Relaxed structures from a DFT study of interstitial Co in AlAs (F-43m)

They can include metastable forms and reference structures, such as a clean host or a free molecule. Learned potentials proposed many of the starting structures, and made any amorphous part.

A periodic cell (Al27As27Co, net moment 3 μB), relaxed in HSE06:
55
Lattice="-8.5181 0 8.5181 0 8.5181 8.5181 -8.5181 8.5181 0" pbc="T T T"
Al -0.005 2.825 2.831
Al -2.853 5.667 2.834
Al -5.69 8.501 2.829
As -4.271 4.247 4.25
As -9.952 9.931 4.24
As -7.11 7.09 4.251
Al -2.853 2.824 5.667
Al -11.326 5.697 5.715
Al -5.687 5.667 5.666
Al -0.016 5.67 5.674
Al -8.535 8.509 5.654
Al -2.851 8.502 5.671
Al -5.727 11.293 5.714
As -7.106 4.243 7.086
As -9.922 7.109 7.114
As -4.274 7.092 7.089
As -12.797 9.931 7.088
As -7.142 9.897 7.121
As -9.954 12.77 7.085
Al -5.69 2.824 8.515
Al -8.528 5.64 8.511
Al -2.847 5.672 8.504
Al -11.383 8.509 8.503
Al -5.674 8.507 8.516
Al -0.011 8.502 8.509
Al -2.85 11.342 8.503
Al -8.53 11.354 8.508
Al -5.694 14.19 8.514
As -9.953 4.244 9.932
As -12.785 7.09 9.928
As -7.131 7.105 9.91
As -15.627 9.924 9.93
As -9.916 9.897 9.898
As -4.262 9.93 9.93
As -12.774 12.766 9.928
As -7.106 12.769 9.933
As -9.948 15.607 9.927
Al -5.726 5.695 11.31
Al -2.849 8.501 11.347
Al -11.328 11.293 11.307
Al -8.525 14.189 11.344
Al -8.523 8.507 11.366
Al -5.688 11.341 11.351
As -9.949 7.09 12.767
As -12.789 9.932 12.768
As -7.107 9.931 12.778
As -15.626 12.765 12.783
Co -12.786 12.775 12.77
As -9.952 12.767 12.756
As -12.786 15.602 12.771
Al -5.69 8.501 14.191
Al -8.536 11.342 14.189
As -9.95 9.924 15.607
As -12.799 12.768 15.607
As -15.63 15.606 15.608

A periodic cell (Al27As27Co, charge +2, net moment 3 μB), relaxed in DD-RSH-CAM:
55
Lattice="-8.5181 0 8.5181 0 8.5181 8.5181 -8.5181 8.5181 0" pbc="T T T"
Al -0.068 0.066 0.066
Al -2.8 2.791 0.07
Al -5.683 5.688 0.126
Al -2.798 0.066 2.798
Al -0.073 2.792 2.789
Al -5.685 2.861 2.866
Al -8.518 5.691 2.866
Al -2.866 5.681 2.868
Al -5.694 8.512 2.87
As -4.271 4.27 4.279
As -7.106 7.103 4.279
As -9.945 9.947 4.293
Al -5.69 0.131 5.693
Al -8.521 2.859 5.695
Al -2.86 2.856 5.691
Al -11.259 5.688 5.699
Al -5.69 5.681 5.693
Al -0.124 5.685 5.692
Al -8.513 8.514 5.689
Al -2.869 8.51 5.696
Al -5.69 11.262 5.694
As -7.11 4.271 7.108
As -9.93 7.129 7.131
As -4.274 7.101 7.109
As -7.123 9.935 7.127
As -12.768 9.966 7.136
As -9.962 12.77 7.13
Al -5.697 2.86 8.521
Al -8.517 5.681 8.518
Al -2.862 5.687 8.522
Al -11.359 8.531 8.541
Al -5.688 8.51 8.516
Al -8.53 11.36 8.539
As -9.955 4.295 9.947
As -7.131 7.129 9.933
As -4.296 9.947 9.949
As -12.775 12.771 9.938
As -12.769 7.13 9.971
As -15.607 9.947 9.953
As -9.948 9.953 9.954
As -7.123 12.775 9.967
As -9.95 15.611 9.951
Al -5.695 5.688 11.257
Al -8.538 8.53 11.366
Al -11.365 11.36 11.369
As -9.969 7.125 12.774
As -12.776 9.935 12.777
As -7.131 9.967 12.769
As -15.657 12.754 12.764
As -9.937 12.775 12.777
As -12.764 15.653 12.766
Co -14.223 14.233 14.196
As -9.956 9.948 15.607
As -12.763 12.766 15.655
As -15.65 15.652 15.659

A periodic cell (Al27As27Co, charge +1, net moment 2 μB), relaxed in DD-RSH-CAM with forces of up to 0.10 eV/Å left:
55
Lattice="-8.5181 0 8.5181 0 8.5181 8.5181 -8.5181 8.5181 0" pbc="T T T"
Al -2.854 5.659 2.836
Al -5.699 8.504 2.822
Al -8.523 11.331 2.822
As -7.105 7.079 4.245
As -9.953 9.931 4.246
As -4.269 4.247 4.251
Al -8.526 8.504 5.641
Al -2.852 2.828 5.667
Al -11.3 5.731 5.74
Al -5.686 5.66 5.665
Al -2.839 8.505 5.68
Al -5.75 11.278 5.735
Al -8.521 14.191 5.68
As -7.105 4.242 7.083
As -9.905 7.129 7.133
As -4.264 7.079 7.083
As -12.792 9.931 7.084
As -7.145 9.888 7.128
As -9.954 12.772 7.083
Al -5.7 2.813 8.511
Al -8.53 5.631 8.509
Al -11.398 8.504 8.512
Al -5.657 8.504 8.507
Al -0.009 8.5 8.511
Al -2.838 11.331 8.508
Al -8.529 11.371 8.509
Al -11.358 14.19 8.514
Al -5.699 14.189 8.507
As -9.953 4.242 9.936
As -12.793 7.08 9.936
As -7.156 7.132 9.883
As -15.63 9.921 9.925
As -9.912 9.888 9.893
As -4.266 9.932 9.935
As -12.791 12.766 9.944
As -7.105 12.769 9.936
As -9.946 15.608 9.927
Al -5.76 5.737 11.277
Al -2.84 8.501 11.34
Al -11.306 11.278 11.286
Al -8.534 14.189 11.34
Al -8.532 8.504 11.38
Al -5.686 11.346 11.353
As -9.954 7.079 12.775
As -12.788 9.942 12.768
As -7.106 9.932 12.773
As -15.609 12.766 12.766
Co -12.799 12.8 12.756
As -9.966 12.766 12.771
As -12.788 15.592 12.769
Al -5.699 8.501 14.197
Al -8.533 11.331 14.199
As -9.944 9.92 15.613
As -12.785 12.765 15.594
As -15.627 15.608 15.611

A periodic cell (Al27As27Co, net moment 1 μB), relaxed in DD-RSH-CAM with forces of up to 0.22 eV/Å left:
55
Lattice="-8.5181 0 8.5181 0 8.5181 8.5181 -8.5181 8.5181 0" pbc="T T T"
Al -2.777 2.784 0.017
Al -5.67 5.661 0.078
Al -2.768 0.035 2.761
Al -5.666 2.83 2.838
Al -0.021 2.78 2.768
Al -8.507 5.666 2.847
Al -2.837 5.668 2.839
Al -5.667 8.503 2.85
As -9.92 9.934 4.249
As -4.251 4.253 4.254
As -7.092 7.092 4.258
Al -5.659 0.071 5.669
Al -8.511 2.849 5.667
Al -5.671 5.668 5.675
Al -0.076 5.658 5.675
Al -8.515 8.498 5.677
Al -2.849 8.503 5.672
Al -11.352 11.348 5.669
Al -5.683 11.287 5.672
As -7.094 4.257 7.099
As -9.942 7.088 7.089
As -4.257 7.092 7.098
As -7.114 9.91 7.12
As -12.763 9.954 7.115
As -9.952 12.764 7.114
Al -8.503 5.682 8.512
Al -2.847 5.667 8.515
Al -11.346 8.514 8.515
Al -5.677 8.491 8.523
Al -8.525 11.338 8.529
Al -14.181 11.369 8.52
As -9.929 4.262 9.923
As -12.76 7.111 9.949
As -15.592 9.908 9.909
As -9.945 9.937 9.948
As -4.253 9.938 9.915
As -12.769 12.783 9.94
As -9.897 15.599 9.9
As -7.083 7.08 9.961
As -7.109 12.764 9.955
Al -8.513 8.514 11.352
Al -11.378 11.37 11.381
Al -14.149 14.18 11.371
As -12.725 15.773 12.743
As -9.948 7.11 12.765
As -12.777 9.928 12.779
As -7.109 9.95 12.769
As -15.736 12.721 12.777
As -9.927 12.778 12.766
Co -13.867 13.861 13.882
Al -11.341 14.188 14.146
As -9.91 9.912 15.593
As -15.566 15.566 15.569
As -12.773 12.744 15.721
Al -16.997 16.999 16.994

A periodic cell (Al27As27Co, charge -1), relaxed in DD-RSH-CAM with forces of up to 0.14 eV/Å left:
55
Lattice="-8.5181 0 8.5181 0 8.5181 8.5181 -8.5181 8.5181 0" pbc="T T T"
Al -2.834 5.666 2.833
Al -8.525 11.298 2.811
As -4.246 4.245 4.247
As -7.08 7.089 4.251
As -9.935 9.919 4.254
Al -8.482 2.819 5.668
Al -11.323 5.681 5.659
Al -5.666 5.656 5.67
Al -8.491 8.507 5.669
Al -2.841 8.505 5.666
Al -11.369 11.326 5.678
Al -5.672 11.328 5.663
As -7.081 4.245 7.1
As -9.911 7.091 7.098
As -4.248 7.088 7.086
As -12.778 9.901 7.081
As -7.091 9.933 7.101
As -9.933 12.758 7.081
Al -8.482 5.67 8.521
Al -11.347 8.501 8.504
Al -5.671 8.493 8.505
Al -14.162 11.339 8.504
Al -8.509 11.343 8.511
Al -2.833 11.329 8.502
Al -11.361 14.159 8.502
Al -5.691 14.2 8.523
Al -8.543 17.029 8.548
As -9.929 4.247 9.922
As -12.763 7.092 9.924
As -15.594 9.926 9.922
As -9.913 9.913 9.937
As -4.261 9.937 9.912
As -12.764 12.769 9.941
As -7.085 12.758 9.932
As -9.927 15.578 9.924
As -7.063 7.079 9.953
Al -2.794 8.524 11.289
Al -11.337 11.347 11.347
Al -14.182 8.504 11.354
Al -8.481 8.488 11.369
Al -5.676 11.333 11.365
Al -14.162 14.185 11.398
Al -8.492 14.168 11.355
As -12.671 15.666 12.72
As -9.93 7.09 12.771
As -12.758 9.94 12.758
As -7.073 9.913 12.786
As -15.641 12.733 12.758
As -9.916 12.761 12.776
Co -14.236 14.272 14.124
Al -17.03 14.191 14.188
Al -14.188 16.96 14.18
As -9.927 9.93 15.6
As -12.773 12.787 15.597
As -15.667 15.641 15.663

A periodic cell (Al27As27Co, charge -1), relaxed in DD-RSH-CAM with forces of up to 0.13 eV/Å left:
55
Lattice="-8.5181 0 8.5181 0 8.5181 8.5181 -8.5181 8.5181 0" pbc="T T T"
Al -0.054 0.01 0.05
Al -2.763 0.013 2.762
Al -0.043 2.746 2.775
As -4.244 4.249 4.248
As -7.083 7.084 4.251
As -9.937 9.919 4.265
Al -8.491 2.826 5.665
Al -11.325 5.682 5.673
Al -5.664 5.656 5.674
Al -8.497 8.505 5.67
Al -2.831 8.502 5.671
Al -11.355 11.344 5.68
Al -5.668 11.314 5.669
As -7.085 4.246 7.098
As -9.916 7.095 7.091
As -4.244 7.086 7.092
As -12.764 9.92 7.088
As -7.089 9.93 7.096
As -9.919 12.764 7.084
Al -14.185 5.684 8.524
Al -8.498 5.674 8.509
Al -11.348 8.496 8.508
Al -5.666 8.502 8.506
Al -14.166 11.345 8.505
Al -8.512 11.345 8.515
Al -2.797 11.283 8.538
Al -11.35 14.158 8.507
As -9.93 4.259 9.919
As -12.767 7.094 9.936
As -7.081 7.089 9.931
As -15.59 9.921 9.913
As -9.921 9.922 9.937
As -4.264 9.926 9.934
As -12.77 12.767 9.945
As -7.082 12.762 9.923
As -9.926 15.577 9.927
Al -11.339 11.346 11.348
Al -11.348 5.671 11.35
Al -14.185 8.508 11.354
Al -8.493 8.491 11.363
Al -5.674 11.344 11.359
Al -14.192 14.195 11.356
Al -8.5 14.163 11.352
As -15.66 12.704 12.715
As -12.695 15.666 12.714
As -9.929 7.087 12.77
As -12.76 9.928 12.766
As -7.076 9.922 12.777
As -9.924 12.764 12.774
Co -14.216 14.259 14.138
Al -8.51 5.671 14.179
Al -14.18 16.994 14.19
As -9.919 9.927 15.59
As -12.732 12.748 15.643
As -15.663 15.661 15.665

A periodic cell (Al27As27Co, charge +3, net moment 4 μB), relaxed in DD-RSH-CAM:
55
Lattice="-8.5181 0 8.5181 0 8.5181 8.5181 -8.5181 8.5181 0" pbc="T T T"
Al -0.067 0.057 0.066
Al -2.795 2.795 0.071
Al -5.689 5.693 0.122
Al -2.8 0.058 2.8
Al -0.073 2.792 2.793
Al -5.69 2.867 2.863
Al -8.521 5.694 2.864
Al -2.867 5.689 2.869
Al -5.698 8.526 2.866
As -4.275 4.263 4.28
As -7.107 7.095 4.276
As -9.952 9.943 4.293
Al -5.69 0.121 5.694
Al -8.52 2.866 5.691
Al -2.859 2.865 5.695
Al -11.263 5.693 5.694
Al -5.691 5.694 5.694
Al -0.121 5.694 5.691
Al -8.518 8.525 5.687
Al -2.865 8.527 5.699
Al -5.691 11.273 5.694
As -7.105 4.26 7.109
As -9.932 7.123 7.13
As -4.274 7.095 7.109
As -7.127 9.929 7.126
As -12.769 9.96 7.131
As -9.96 12.769 7.129
Al -5.689 2.863 8.525
Al -8.514 5.691 8.515
Al -2.86 5.693 8.523
Al -11.364 8.541 8.54
Al -5.684 8.527 8.517
Al -8.536 11.369 8.54
As -9.95 4.293 9.949
As -7.128 7.125 9.93
As -15.61 9.943 9.948
As -12.772 12.769 9.941
As -12.772 7.122 9.973
As -9.948 9.938 9.954
As -4.294 9.945 9.953
As -7.127 12.768 9.965
As -9.95 15.602 9.953
Al -5.693 5.694 11.262
Al -8.534 8.541 11.368
Al -11.363 11.368 11.366
As -9.972 7.124 12.773
As -12.776 9.928 12.776
As -7.128 9.962 12.772
As -15.662 12.755 12.757
As -9.938 12.767 12.774
As -12.765 15.648 12.769
Co -14.217 14.206 14.202
As -9.948 9.946 15.609
As -12.759 12.757 15.662
As -15.649 15.648 15.655

A periodic cell (Al27As27Co, charge +3, net moment 2 μB), relaxed in DD-RSH-CAM:
55
Lattice="-8.5181 0 8.5181 0 8.5181 8.5181 -8.5181 8.5181 0" pbc="T T T"
Al -2.829 0.008 2.832
Al -5.679 2.855 2.841
Al -8.519 5.696 2.828
As -4.259 4.247 4.261
As -7.095 7.085 4.256
As -9.942 9.93 4.263
Al -5.688 0.008 5.691
Al -8.518 2.84 5.687
Al -2.838 2.855 5.682
Al -11.303 5.742 5.736
Al -5.676 5.693 5.677
Al -8.523 8.522 5.658
Al -5.756 11.299 5.758
As -7.093 4.248 7.095
As -9.907 7.112 7.133
As -4.254 7.085 7.096
As -12.776 9.931 7.095
As -7.135 9.878 7.139
As -9.936 12.768 7.101
Al -8.517 0.012 8.522
Al -11.349 2.84 8.522
Al -5.685 2.84 8.52
Al -14.209 5.696 8.521
Al -8.518 5.663 8.52
Al -2.826 5.697 8.521
Al -11.383 8.522 8.516
Al -5.653 8.523 8.525
Al -8.518 11.382 8.52
As -9.942 4.248 9.946
As -12.782 7.084 9.945
As -7.133 7.114 9.905
As -15.619 9.931 9.937
As -9.902 9.878 9.903
As -4.26 9.93 9.945
As -12.772 12.766 9.949
As -7.099 12.767 9.939
As -9.934 15.614 9.935
Al -5.735 5.745 11.303
Al -11.282 11.3 11.283
Al -8.517 2.839 11.355
Al -11.359 5.693 11.364
Al -14.205 8.536 11.352
Al -8.514 8.524 11.384
As -9.94 7.085 12.785
As -12.777 9.947 12.779
As -7.094 9.93 12.778
Co -12.781 12.746 12.778
As -15.606 12.766 12.785
As -9.948 12.765 12.773
As -12.777 15.599 12.778
Al -8.515 5.697 14.213
Al -11.348 8.537 14.208
As -9.933 9.93 15.623
As -12.783 12.764 15.61
As -15.62 15.614 15.624

A periodic cell (Al27As27Co, charge +3, net moment 2 μB), relaxed in DD-RSH-CAM:
55
Lattice="-8.5181 0 8.5181 0 8.5181 8.5181 -8.5181 8.5181 0" pbc="T T T"
Al -5.696 5.697 0.001
Al -8.516 8.516 0.004
Al -2.819 0.006 2.822
Al -5.675 2.852 2.845
Al -8.513 5.698 2.821
Al -2.844 5.683 2.848
As -4.259 4.252 4.261
As -7.09 7.09 4.258
As -9.941 9.94 4.261
Al -8.523 8.515 5.639
Al -5.695 0.004 5.698
Al -8.515 2.824 5.699
Al -2.841 2.851 5.677
Al -5.673 5.684 5.674
Al -11.248 5.789 5.78
Al -5.806 11.239 5.809
As -7.091 4.252 7.093
As -4.255 7.09 7.091
As -12.776 9.939 7.092
As -9.939 12.773 7.094
As -9.879 7.148 7.167
As -7.164 9.858 7.168
Al -11.338 2.825 8.519
Al -5.695 2.824 8.517
Al -8.519 5.635 8.519
Al -2.818 5.698 8.515
Al -11.402 8.52 8.521
Al -5.633 8.516 8.523
Al -8.524 11.389 8.526
As -9.943 4.251 9.947
As -12.78 7.086 9.947
As -7.167 7.153 9.875
As -15.622 9.929 9.931
As -9.89 9.87 9.891
As -4.258 9.94 9.945
As -7.093 12.772 9.941
As -9.934 15.615 9.936
As -12.778 12.772 9.963
Al -5.78 5.793 11.247
Al -11.246 11.265 11.249
Al -14.213 8.527 11.341
Al -17.033 11.343 11.343
Al -8.52 8.521 11.404
As -9.944 7.086 12.784
As -7.092 9.938 12.779
As -12.782 9.975 12.785
As -15.58 12.766 12.782
Co -12.785 12.757 12.784
As -9.961 12.771 12.78
As -12.776 15.587 12.778
Al -11.337 8.528 14.216
Al -17.032 14.215 14.217
As -9.927 9.927 15.627
As -12.781 12.764 15.583
As -15.619 15.617 15.623

A periodic cell (Al27As27Co, charge -1, net moment 2 μB), relaxed in DD-RSH-CAM with forces of up to 0.18 eV/Å left:
55
Lattice="-8.5181 0 8.5181 0 8.5181 8.5181 -8.5181 8.5181 0" pbc="T T T"
Al -5.671 2.832 2.846
Al -8.51 5.681 2.839
Al -2.844 5.679 2.838
Al -5.666 8.502 2.847
As -4.263 4.272 4.261
As -7.102 7.105 4.269
As -9.94 9.943 4.252
Al -2.849 2.833 5.672
Al -11.318 5.715 5.722
Al -5.678 5.684 5.684
Al -0.009 5.678 5.674
Al -14.187 8.524 5.678
Al -8.527 8.52 5.664
Al -2.854 8.502 5.668
Al -5.728 11.281 5.735
As -7.099 4.257 7.108
As -9.914 7.12 7.123
As -4.269 7.111 7.104
As -12.781 9.947 7.102
As -7.146 9.903 7.147
As -9.943 12.779 7.088
Al -14.196 5.68 8.518
Al -8.508 5.655 8.528
Al -2.843 5.677 8.505
Al -11.372 8.527 8.513
Al -5.666 8.511 8.533
Al -14.184 11.359 8.53
Al -8.526 11.365 8.521
Al -8.52 17.026 8.518
As -9.935 4.256 9.93
As -12.765 7.106 9.928
As -7.106 7.107 9.946
As -15.609 9.934 9.941
As -9.902 9.915 9.913
As -4.256 9.942 9.93
As -12.75 12.777 9.926
As -7.094 12.778 9.943
As -9.942 15.615 9.935
Al -5.686 5.684 11.327
Al -11.327 11.305 11.319
Al -8.507 8.519 11.383
Al -2.848 8.519 11.358
Al -17.028 11.355 11.361
As -9.937 7.104 12.765
As -7.099 9.947 12.789
As -12.78 9.95 12.781
Co -12.773 12.745 12.841
As -15.616 12.776 12.797
As -9.939 12.782 12.763
As -12.778 15.63 12.781
Al -8.523 11.362 14.194
As -9.943 9.932 15.603
As -12.797 12.781 15.61
As -15.621 15.62 15.609
Al -11.368 11.356 17.019

A periodic cell (Al27As27Co, net moment 3 μB), relaxed in DD-RSH-CAM with forces of up to 0.10 eV/Å left:
55
Lattice="-8.5181 0 8.5181 0 8.5181 8.5181 -8.5181 8.5181 0" pbc="T T T"
Al -0.006 2.824 2.83
Al -2.855 5.666 2.836
Al -5.689 8.499 2.829
As -4.271 4.247 4.25
As -9.953 9.932 4.239
As -7.11 7.09 4.251
Al -2.854 2.824 5.667
Al -11.319 5.705 5.722
Al -5.686 5.667 5.665
Al -0.017 5.67 5.674
Al -8.535 8.509 5.651
Al -2.851 8.5 5.671
Al -5.734 11.284 5.722
As -7.105 4.244 7.085
As -9.917 7.115 7.119
As -4.274 7.091 7.088
As -12.797 9.932 7.087
As -7.148 9.892 7.127
As -9.955 12.77 7.084
Al -5.69 2.823 8.515
Al -8.528 5.636 8.511
Al -2.847 5.672 8.503
Al -11.386 8.509 8.503
Al -5.67 8.507 8.516
Al -0.011 8.5 8.51
Al -2.849 11.341 8.504
Al -8.53 11.357 8.508
Al -5.694 14.19 8.515
As -9.954 4.244 9.933
As -12.784 7.09 9.929
As -7.137 7.111 9.904
As -15.627 9.924 9.93
As -9.91 9.892 9.892
As -4.261 9.932 9.93
As -12.775 12.767 9.927
As -7.105 12.77 9.934
As -9.949 15.606 9.927
Al -5.733 5.702 11.303
Al -2.849 8.502 11.346
Al -11.321 11.284 11.3
Al -8.524 14.189 11.344
Al -8.523 8.507 11.369
Al -5.687 11.341 11.351
As -9.949 7.09 12.767
As -12.788 9.932 12.768
As -7.107 9.932 12.779
As -15.627 12.765 12.782
Co -12.786 12.775 12.77
As -9.951 12.767 12.757
As -12.786 15.605 12.771
Al -5.69 8.501 14.191
Al -8.535 11.341 14.19
As -9.95 9.923 15.606
As -12.798 12.769 15.608
As -15.629 15.606 15.608

A periodic cell (Al27As27Co, charge -1), relaxed in DD-RSH-CAM:
55
Lattice="-8.5181 0 8.5181 0 8.5181 8.5181 -8.5181 8.5181 0" pbc="T T T"
Al -2.764 2.747 0.059
Al -8.557 8.527 0.06
Al -11.278 8.536 2.783
Al -8.546 11.268 2.803
As -4.249 4.245 4.244
As -7.083 7.084 4.249
As -9.933 9.923 4.277
Al -5.663 5.655 5.672
Al -8.495 8.499 5.675
Al -11.362 11.345 5.683
As -7.089 4.243 7.09
As -9.923 7.078 7.076
As -4.243 7.09 7.091
As -12.776 9.92 7.087
As -7.085 9.936 7.085
As -9.921 12.768 7.082
Al -14.184 5.678 8.524
Al -8.504 5.668 8.504
Al -11.352 8.483 8.491
Al -5.664 8.511 8.502
Al -14.173 11.348 8.504
Al -8.509 11.34 8.508
Al -11.346 14.167 8.507
As -9.916 4.26 9.941
As -12.768 7.095 9.933
As -7.082 7.09 9.911
As -15.588 9.927 9.926
As -9.926 9.91 9.916
As -4.26 9.92 9.945
As -12.763 12.766 9.931
As -7.087 12.766 9.919
As -9.923 15.584 9.935
Al -11.353 5.671 11.35
Al -5.665 5.672 11.331
Al -8.498 8.488 11.344
Al -11.334 11.341 11.333
Al -14.18 8.507 11.359
Al -5.679 11.342 11.354
Al -8.501 14.162 11.354
As -15.655 12.753 12.726
As -12.73 15.667 12.715
As -9.943 7.102 12.761
As -12.757 9.941 12.76
As -7.097 9.928 12.766
As -9.939 12.766 12.767
Al -8.532 5.692 14.181
Al -11.353 8.513 14.19
Al -14.175 11.333 14.183
Al -8.507 11.348 14.179
Co -14.136 14.21 14.172
Al -11.351 14.178 14.188
Al -14.203 17.016 14.186
As -9.911 9.921 15.601
As -15.662 15.651 15.647
As -12.716 12.716 15.678
